{"formula": "CGeSnTa", "sg": "No. 156", "xc": "PET-OMat-S (machine-learned potential)", "volume [Å³ per atom]": 19.9}
{"formula": "In2SeTe", "sg": "No. 160", "xc": "PBEsol+D3(BJ)", "volume [Å³ per atom]": 30.1}
{"formula": "calcite-type zinc carbonate", "xc": "PET-MAD-S 1.6+D3(BJ) (machine-learned potential)", "volume [Å³ per atom]": 9.3, "measured": "volume = 9.39 Å³/atom (diffraction)"}
{"formula": "yttrium orthoaluminate", "sg": "No. 167", "xc": "SevenNet-l3i5 (machine-learned potential)", "volume [Å³ per atom]": 10.4, "measured": "YAlO3 (P63/mmc): volume = 12.34 Å³/atom (diffraction)"}
{"formula": "SiGe", "sg": "P-6m2", "xc": "RPBE", "volume [Å³ per atom]": 22.6}
{"formula": "AsGa8P7", "sg": "No. 216", "xc": "PBE", "volume [Å³ per atom]": 21.2}
{"formula": "GeIr2Pt2Si", "sg": "No. 156", "xc": "PET-OMat-S (machine-learned potential)", "volume [Å³ per atom]": 15.7}
{"formula": "3R-molybdenum disulphide", "sg": "No. 160", "case": "-0.75% isotropic strain within the (0001) plane", "xc": "rev-vdW-DF2", "volume [Å³ per atom]": 17.7, "measured": "unstrained MoS2 (R3m): volume = 17.61 Å³/atom (diffraction)"}
{"formula": "AlGa5Sb6", "sg": "No. 8", "xc": "PBEsol", "volume [Å³ per atom]": 28.7}
{"formula": "FeMnPd", "sg": "No. 156", "xc": "LDA", "volume [Å³ per atom]": 11.4}
{"formula": "W", "sg": "Im-3m", "xc": "r2SCAN", "volume [Å³ per atom]": 15.7, "measured": "volume = 15.85 Å³/atom (diffraction)"}
{"formula": "LiO4V2 spinel", "case": "uniaxially strained by -3% along [001]", "xc": "PBEsol", "volume [Å³ per atom]": 9.6, "measured": "unstrained LiO4V2 (Fd-3m): volume = 10.00 Å³/atom (295 K, diffraction)"}
{"formula": "CdMg3Se4", "sg": "No. 38", "xc": "PBEsol", "volume [Å³ per atom]": 27.9}
{"formula": "MoReS4", "sg": "R3m", "xc": "rev-vdW-DF2", "volume [Å³ per atom]": 17.7}
{"formula": "Al3Co2CuW2", "sg": "No. 47", "case": "+0.75% isotropic strain within the (100) plane", "xc": "PET-OMat-S (machine-learned potential)", "remark": "doubtful: it relaxed to a cell whose proportions differ from the given one's by over 8%", "volume [Å³ per atom]": 13.5}
{"formula": "MoRu2", "sg": "No. 227", "xc": "PET-OMAD-S (machine-learned potential)", "volume [Å³ per atom]": 14.5}
{"formula": "Ga4N3Sb", "sg": "No. 156", "case": "external pressure of 2 GPa", "xc": "GFN1-xTB (tight binding)", "volume [Å³ per atom]": 15.1}
{"formula": "AgBaF3", "sg": "No. 221", "xc": "r2SCAN", "volume [Å³ per atom]": 18.5}
{"formula": "CsCl-type ruthenium aluminide", "xc": "MACE-MPA-0 (machine-learned potential)", "volume [Å³ per atom]": 13.6, "measured": "volume = 13.39 Å³/atom (diffraction)"}
{"formula": "fluorite-type CoSi2", "sg": "Fm-3m", "xc": "PBEsol", "volume [Å³ per atom]": 12.6, "measured": "volume = 12.87 Å³/atom (diffraction)"}
{"formula": "GeO4Si", "sg": "No. 65", "xc": "PET-MAD-S 1.6 (machine-learned potential)", "volume [Å³ per atom]": 8.5}
{"formula": "AlAs4In4P", "sg": "No. 8", "xc": "r2SCAN", "volume [Å³ per atom]": 26.6}
{"formula": "Ge3Si4Sn3", "sg": "No. 44", "xc": "GFN1-xTB (tight binding)", "volume [Å³ per atom]": 25.6}
{"formula": "La2ScAlO6", "sg": "P4/mmm", "case": "at 20 GPa", "xc": "PBE", "volume [Å³ per atom]": 11.2}